[DFT (PBEsol)] (110)-oriented MnCoAl2 surface [P4/mmm, No. 123], 4.0 Å thick: WF = 4.71 eV
[DFT (PBE)] marcasite-type ruthenium diantimonide [Pnnm, No. 58], biaxially strained by +0.8% in the (001) plane: unit cell dimension a = 6.067 Å, cell length b = 6.798 Å, cell length c = 3.211 Å; vs experiment: RuSb2 (Pnnm): a = 5.951, b = 6.674, c = 3.179 Å (X-ray diffraction, on the paper's own axes)
[r2SCAN meta-GGA] Al4P3Sb [Cm], neutral Al vacancy (site 4 of 4), 32-atom cell, from the pure elements: formation energy E_f = 4.88 eV
[DFT (PBE)] (010)-oriented NbW surface [Cmmm, No. 65], 4.5 Å thick (remark: doubtful: it includes the strain energy of another functional's geometry): γ_surf = 2.63 J/m^2
[r²SCAN+rVV10] WMoO6 [Pmc2_1, No. 26], nanosheet, 1 layer thick (remark: doubtful): electron affinity χ = 7.66 eV
[DFT (PBEsol)] CdTiO3 (cadmium titanate) [R3c, No. 161]: theoretical density = 6.153 g/cm^3, mean nearest-neighbor separation = 1.942 Å, unit cell dimension a = 5.346 Å, cell length c = 13.63 Å, mean interatomic distance between titanium and its 6 nearest neighbouring atoms = 1.984 Å; vs experiment: CdTiO3 (orthorhombic, Pnma): density 6.5 g/cm³ (298 K)
[optB86b-vdW] IrPdGe [P4/nmm], In substituting for Pd, 1 in 8 (remark: doubtful: it includes the strain energy of another functional's geometry): energy of substitution = -0.43 eV
[HSE06 hybrid DFT] LaLuO3 (lanthanum lutetium oxide) [P3m1, No. 156], (11-20) face, 7.5 Å thick: ionization energy = 5.11 eV
[DFT (PBEsol)] SnSi3Ge4 [P3m1], Mn substituting for Si (next to 3 Ge and 1 Si), 1 in 12: average DOS within approximately ±0.4 eV of the Fermi level = 0.153 states/eV per atom, electron spin polarization in an energy window around E_F = 22.98 %, net spin magnetic moment per cell = 3.487 Bohr magnetons, maximum spin magnetic moment on a single atom = 3.335 Bohr magnetons
[DFT (PBEsol)] (111)-oriented cubic lanthanum dihydride surface, 9.7 Å thick: WF = 2.68 eV
[r2SCAN meta-GGA] PtSb2 (platinum diantimonide) [P-3m1, No. 164], (10-10) face, 6.9 Å thick: average DOS within approximately ±0.2 eV of the Fermi level = 0.617 states/eV per atom
[DFT (PBE)] Pb2SSe [R-3m, No. 166], neutral antisite selenium on the lead sublattice (Se(Pb)), 28-atom supercell, referenced to the pure elements: formation energy E_f = 2.22 eV
[PET-MAD-S 1.6 (machine-learned potential)] InGa2B3N3P3 [P31m]: volume = 12.4 A^3/atom
[DFT (PBE)] covellite copper monosulfide [P6_3/mmc, No. 194], neutral copper monovacancy (V(Cu)) (3-fold site), S-rich case, periodic cell with 36 atoms: formation energy E_f = 0.32 eV
[PW91] (100)-oriented La2NiS4 surface [I4/mmm, No. 139], 11.7 Å thick (remark: doubtful: it includes the strain energy of another functional's geometry): γ_surf = 0.50 J/m^2
[DFT-LDA] Au (gold) [Fm-3m, No. 225], palladium on a lattice site (Pd(Au)), 1-in-27 replacement (remark: doubtful: it includes the strain energy of another functional's geometry): energy of substitution = -0.50 eV
[DFT (PBE)] BaSrCd2As4O14 [P1, No. 1] (remark: doubtful: it includes the strain energy of another functional's geometry): ΔH_mix relative to BaCdAs2O7 (P-1) and SrCdAs2O7 (P-1) = 3.528 meV per atom
[r2SCAN meta-GGA] Ni3Fe [Pmmn, No. 59]: net magnetization = 1.25 Bohr magnetons per atom; vs experiment: Ni3Fe (Pm-3m): saturation moment per atom 1.183 μB (magnetic induction)
[r2SCAN meta-GGA] MoVS3Te [Pm, No. 6], nanosheet, 2-layer slab: average DOS within approximately ±0.2 eV of the Fermi level = 0.364 states/eV per atom, electron spin polarization in an energy window around E_F = -52.25 %, maximum spin magnetic moment on a single atom = 0.899 Bohr magnetons
[PW91] Co, (0001) film, about 12 Å thick, with Ir for the outermost Co: WF = 5.43 eV
[DFT (PBE)] SiSe2, sheet: ionization energy = 5.94 eV
[WC] YGaAlN3 [P21], (100) surface, 15.3 Å film (remark: doubtful: it includes the strain energy of another functional's geometry): γ_surf = 1.81 J/m^2
[DFT (PBE)] TiInO3 [R3c] (remark: doubtful: the cell and its end members may not have kept one structure): ΔH_mix relative to In2O3 (R-3c) and Ti2O3 (R-3c) = 89.43 meV per atom
[DFT (PBEsol)] ZrPtS2Se2, iodine-for-sulfur substitution (I(S)) (next to 1 Pt and 2 Zr) in a sheet, with 12.5% iodine (remark: doubtful): ionization energy = 5.42 eV
[PW91] (001)-oriented B20 nickel monosilicide surface, 11.3 Å thick: WF = 4.62 eV; vs experiment: NiSi (Pnma): work function 4.84 eV
[DFT (PBEsol)] YCu [Pm-3m, No. 221], cadmium-for-copper substitution (Cd(Cu)), 1-in-16 replacement: average DOS within approximately ±0.4 eV of the Fermi level = 0.716 states/eV per atom
[HSEsol] (11-20)-oriented KNaI2 surface [R-3m, No. 166], 7.1 Å thick: ionization energy = 6.01 eV
[PET-OMat-S+D3(BJ) (machine-learned potential)] Mo4SSe7 [P3m1, No. 156], neutral molybdenum monovacancy (V(Mo)) (site 1 of 4), 36-atom supercell, referenced to the pure elements: formation energy E_f = 5.21 eV
[DFT (PBEsol)] Si3C [R3m, No. 160]: unit cell dimension a = 3.292 Å, cell length c = 18.05 Å, theoretical density = 2.830 g/cm^3, mean nearest-neighbor separation = 2.011 Å, minimum nearest-neighbour distance = 1.905 Å
[DFT (PBE)] (010)-oriented M'-type yttrium tantalate surface, 5.5 Å thick: γ_surf = 0.53 J/m^2
[r2SCAN meta-GGA] Ge2Si [P3m1, No. 156], antimony-for-germanium substitution (Sb(Ge)) (site 3 of 8), with 4.17% antimony: theoretical max. energy gap near E_F = 0.279 eV, theoretical occupied-unoccupied gap = 0.000 eV
[DFT (PBE)] Al4P3N [P-43m]: compression modulus = 97 GPa